Calculated properties

| formula | space group | case | expt. | method | cell volume per atom [A^3/atom] |
|---|---|---|---|---|---|
| Nb2Fe | Cmmm, no. 65 | - | - | r²SCAN | 15.8 |
| Ca5Fe6O14 | Cmc21 | - | - | r²SCAN | 13.8 |
| LiAg2F6 | Pc, no. 7 | - | - | HSEsol | 12.7 |
| V7O12 | R3c, no. 161 | - | - | r²SCAN+U | 10.5 |
| Lu2Cu2O5 | Pna2_1, no. 33 | - | volume = 12.50 Å³/atom (diffraction) | r²SCAN+U | 12.5 |
| IrN2O7 | P2_1, no. 4 | - | - | r²SCAN+rVV10 | 11.1 |
| NiGe3 | P-1 | - | - | r²SCAN | 18.0 |
| VGaSi2 | P4/nmm, no. 129 | - | - | r²SCAN | 15.2 |
| YBiIrO5 | P-4m2 | - | - | r²SCAN+rVV10 | 13.1 |
| CoVWN4 | Pmma, no. 51 | - | - | r²SCAN | 9.7 |
| Ru2VO7 | P2_1/c, no. 14 | - | - | r²SCAN+rVV10 | 10.8 |
| Mg2TaO4 | P1, no. 1 | - | - | r²SCAN | 11.3 |
| tricobalt boride | I-4, no. 82 | - | Co3B (Pnma): volume = 9.54 Å³/atom (diffraction) | r²SCAN | 9.2 |
| Ca2Cu5N3 | P2_1/m, no. 11 | - | - | r²SCAN | 13.1 |
| Cs2K2LiInSn3 | Cc, no. 9 | - | - | r²SCAN | 41.0 |
| Cr2VO5 | C2/c, no. 15 | - | - | r²SCAN+U | 9.8 |
| Hf2GeO6 | P-1 | - | - | r²SCAN | 10.7 |
| CaPtTe | F-43m, no. 216 | - | - | r²SCAN+rVV10 | 24.0 |
| Zn3O2Te | P1, no. 1 | no spin | - | r²SCAN+rVV10 | 17.1 |
| CuNi2PtO5 | P2_1/m, no. 11 | - | - | r²SCAN+U | 10.6 |
| Sc4As2S3 | C2, no. 5 | - | - | r²SCAN+rVV10 | 20.9 |
| Si2Sb2Te | P-6m2, no. 187 | - | - | r²SCAN+rVV10 | 26.4 |
| AgHf2Se4 | P6_3/mmc, no. 194 | - | - | r²SCAN+rVV10 | 22.9 |
| DyYbHf | Pmmn, no. 59 | - | - | r²SCAN | 28.6 |
| MnCo2As2 | P2_1/m, no. 11 | - | - | r²SCAN+rVV10 | 13.6 |
| ZnFe4SiO8 | Imm2 | - | - | r²SCAN+U | 10.4 |
| Y2Fe2Al | Immm, no. 71 | - | - | r²SCAN | 20.0 |
| InSnTe | R-3m, no. 166 | - | - | r²SCAN+rVV10 | 35.8 |
| IrTaO5 | P2_1/c, no. 14 | - | - | r²SCAN+rVV10 | 11.2 |
| La2MgNiO5 | I4/mmm | - | - | r²SCAN+U | 12.9 |
| SnWO5 | P2_1/c, no. 14 | - | - | r²SCAN+rVV10 | 11.8 |
| ZnScNb2N5 | P2/m | - | - | r²SCAN | 12.7 |